Simulation summary

Zn3MgNa4As4 in I-42m
functional: DFT (PBEsol)
bulk modulus: 41 GPa

gallium(III) antimonide
functional: DFT (PBE)
bulk modulus: 46 GPa
experiment: bulk modulus = 56.1 GPa (4-coordinated)

Zn2MgO3 in I-4m2, [001] axis strained uniaxially by +3%
functional: DFT (PBEsol)
bulk modulus: 134 GPa

silver hydrogen difluoride in R-3m
functional: DFT (PBE)
bulk modulus: 37 GPa

TaNbSi4 in P4/mmm
functional: DFT (PBEsol)
bulk modulus: 188 GPa

ordered Ga0.75Al0.25P in P3m1
functional: DFT (PBEsol)
bulk modulus: 85 GPa

LaIr2 in Fd-3m
functional: PET-OMAD-S (machine-learned potential)
bulk modulus: 174 GPa

ordered Ba0.75Sr0.25S in Pm-3m
functional: DFT (PBEsol)
bulk modulus: 48 GPa

ordered TaAs0.5P0.5 in Pc
functional: PET-OMAD-S (machine-learned potential)
bulk modulus: 192 GPa

NaCl-type scandium monoarsenide
functional: CHGNet 0.3.0 (machine-learned potential)
bulk modulus: 78 GPa

Al3PN2 in I-4m2
functional: PET-OMat-S (machine-learned potential)
bulk modulus: 140 GPa

B20 CoSi in P213, at 4.5 GPa
functional: PET-OMAD-S (machine-learned potential)
bulk modulus: 246 GPa
experiment: CoSi (P213) at ambient pressure: bulk modulus = 207 GPa

hexagonal diamond elemental silicon in P63/mmc, under biaxial strain of +2% in the (0001) plane
functional: DFT (PBEsol)
bulk modulus: 81 GPa
experiment: unstrained Si (Fd-3m): bulk modulus = 98 GPa (isothermal)

LiBiSe2 in R-3m
functional: PET-OMAD-S (machine-learned potential)
bulk modulus: 38 GPa

B2 TlMg in Pm-3m
functional: DFT (PBEsol)
bulk modulus: 39 GPa

TaRuCo2 in P4/mmm
functional: DFT (PBEsol)
bulk modulus: 283 GPa

Ag3Rh in Pm-3m
functional: DFT (PBEsol)
bulk modulus: 150 GPa

TaSiC2 in P3m1
functional: DFT (PBEsol)
bulk modulus: 208 GPa

magnesium monoxide, [110], [001] shear strain component = +1.5%
functional: DFT (PBEsol)
bulk modulus: 157 GPa
experiment: unstrained MgO (periclase, Fm-3m): bulk modulus = 160.3 GPa

zinc monoxide, at 12 gigapascals
functional: DFT (PBEsol)
bulk modulus: 199 GPa
experiment: ZnO (zincite, P63mc) at ambient pressure: bulk modulus = 142.6 GPa (single crystal, 298 K, adiabatic, constant electric field)

GaSrGeH in P3m1
functional: DFT (PBEsol)
bulk modulus: 52 GPa

delta-tungsten mononitride
functional: DFT (PBEsol)
bulk modulus: 407 GPa
experiment: bulk modulus = 342 GPa (powder, hydrostatic volume compression)

Pt4TeS3 in I-42m
functional: DFT (PBEsol)
bulk modulus: 128 GPa

Al2RuNi in P4/mmm
functional: DFT (PBEsol)
bulk modulus: 192 GPa

AlInPSb in P3m1
functional: DFT (PBEsol)
bulk modulus: 56 GPa

RhNaK2F6 in Fm-3m
functional: CHGNet 0.3.0 (machine-learned potential)
bulk modulus: 42 GPa

Cu2InSb in P-6m2
functional: PET-MAD-S 1.6 (machine-learned potential)
bulk modulus: 83 GPa

ordered NiGe0.25Si0.75 in R3
functional: DFT (PBEsol)
bulk modulus: 185 GPa

B2 GaCo
functional: DFT (PBEsol)
bulk modulus: 201 GPa

brucite (MgH2O2)
functional: PBE+D3(BJ)
bulk modulus: 57 GPa
experiment: bulk modulus = 39.6 GPa (brucite)

TiRu2Ta3 in P4/mmm
functional: DFT (r2SCAN)
bulk modulus: 225 GPa

ordered Mg0.5Zn0.5O in R3m
functional: PET-OMAD-S (machine-learned potential)
bulk modulus: 129 GPa